Calculated properties

We ran DD-r2SCANH on Mo₄Te₅S₃ (Cm) and found that its computed E_gap is 0.98 eV. When Sc₅Co₄Pd (P4/mmm) is calculated with optB86b-vdW, the computed E_gap is 0.00 eV. We ran HSE on Ga₃Al₂P₄As (R3m) (+0.5% equibiaxial strain in (0001)) and found that its computed E_gap is 1.98 eV. When orthorhombic CuGeO3 (Pmma) (+4.5% shear strain between [001] and [100]) is calculated with optB88-vdW, the computed E_gap is 0.00 eV. When unstrained CuGeO3 (Pmma) is measured, the optical gap is 3.5 eV (roughly, at an unstated temperature, from the absorption edge).